Calculated properties

1. Ru₄SnN₂O (space group P-6m2): r²SCAN N(E) within ~0.2 eV of EF 0.843 states/eV per atom
2. SiO2 (space group P6322): QSGW computed Eg (direct) 10.34 eV; vs measured: SiO2 (P42/mnm): optical gap 8.75 eV (single crystal, 290 K, optical absorption threshold)
3. TiW (space group P4/nmm): rSCAN volume per atom 16.2 Å3/atom
4. MoW₂Mn₆Pt₃ (space group C2/m): r²SCAN (remark: doubtful: it includes the strain energy of another functional's geometry) ΔEf -0.05 eV/atom
5. Pt₃CuAl₂ (space group P3m1): HSE computed energy gap 0.00 eV
6. GaAl₂BP₄ (space group P3m1): HSE (remark: doubtful: it includes the strain energy of another functional's geometry) ΔEf -0.40 eV/atom
7. Bi₂N (space group R-3m): HISS N(E) within ~0.2 eV of EF 0.415 states/eV per atom
8. In₂GaP₃ (space group I-4m2), at p = 2 GPa: GGA-PBEsol volume per atom 22.9 Å3/atom
9. ordered MgSn₀.₅Ge₀.₅Se₃ (space group R3): r²SCAN (remark: without LO-TO splitting) maximum zone-center phonon frequency (no LO-TO splitting) 253 cm⁻¹
10. Ir2InPb (space group P4/mmm), on the lattice of Ir2InGa: r²SCAN N(E) within ~0.2 eV of EF 0.290 states/eV per atom
11. Bi₂InSbTe₆ (space group Cm): r2SCAN+D3(BJ) lattice parameter a 20.89 Å, b 4.333 Å, c-axis lattice parameter 7.495 Å, theoretical density 7.003 g cm⁻³, mean nearest-neighbour (NN) spacing 2.996 Å, cell angle beta (conventional cell) 96.88 deg
12. In3AlAs2Sb2 (space group Pmm2): PET-OMat-S+D3(BJ) (machine-learned potential) minimum optical phonon frequency ω_min at the Γ point (imaginary modes negative) 33.91 cm⁻¹